| formula | space group | system | functional | remark | result | experiment |
|---|---|---|---|---|---|---|
| Ba<sub>3</sub>ZrTi<sub>2</sub>O<sub>9</sub> | Amm2, orthorhombic | - | revTPSS | doubtful: it includes the strain energy of another functional's geometry | E<sub>form</sub> -3.2 eV per atom | - |
| Ga<sub>2</sub>PAs | Pmn2<sub>1</sub>, orthorhombic | under biaxial strain of -1% in the (001) plane | GGA-PBEsol | - | lowest ω<sub>opt</sub>(Γ) (< 0 if imaginary) 69.94 cm-1 | - |
| beta-GaS | - | under biaxial strain of -1.5% in the (0001) plane | PBEsol+D3(BJ) | - | elastic strain energy 4.722 meV per atom; average of the two in-plane principal stresses (tension taken as positive) -2.311 GPa | - |
| ZrSi2 | Cmcm | +3.6% biaxial strain in the (001) plane, other dimensions held | GGA-PBE | - | D(E) averaged from about 0.2 eV below to about 0.2 eV above E<sub>F</sub> 0.287 states/eV per atom; elastic strain energy 36.15 meV per atom; average of the two in-plane principal stresses (tension taken as positive) 8.734 GPa | - |
| ZnTe | P63mc | - | PET-OMat-S (machine-learned potential) | - | mean atomic volume 30 Å³ per atom | ZnTe (F-43m): volume = 28.22 Å³/atom (diffraction) |
| ZrO2 | P42/mnm | on the lattice of TiO2 | GGA-PBEsol | - | ⟨d<sub>NN</sub>⟩ 1.945 Å; average distance from the Zr site to its 6 nearest neighbors 1.959 Å | - |
| Zr5Al2C3 | R-3m | +1% biaxial strain in the (0001) plane, other dimensions held | GGA-PBEsol | - | ⟨d<sub>NN</sub>⟩ 2.437 Å; shortest bond length from C to its first coordination sphere 2.251 Å; maximum first-shell C–neighbour separation r<sub>max</sub> 2.381 Å | - |
| cubic antiperovskite Na<sub>3</sub>OI | - | under biaxial strain of +2.4% in the (001) plane | LDA | - | mean atomic volume 20 Å³ per atom | - |
| Li<sub>4</sub>SrSe<sub>2</sub>I<sub>2</sub> | P4/mmm, tetragonal | - | GGA-PBEsol | - | mean atomic volume 27 Å³ per atom | - |
| MoP | P-6m2 | - | revPBE | - | mean atomic volume 15 Å³ per atom | volume = 14.35 Å³/atom (diffraction) |
| GeSiO<sub>4</sub> | Pc, monoclinic | +0.5% [010] uniaxial strain | GGA-PBE | - | conduction-band effective mass 0.63 mₑ | - |
| W2S3Se | - | sheet, -1.5% uniaxial strain along a shortest lattice vector | r²SCAN | - | calculated lowest direct band-gap energy E<sub>dir</sub> 2.038 eV | - |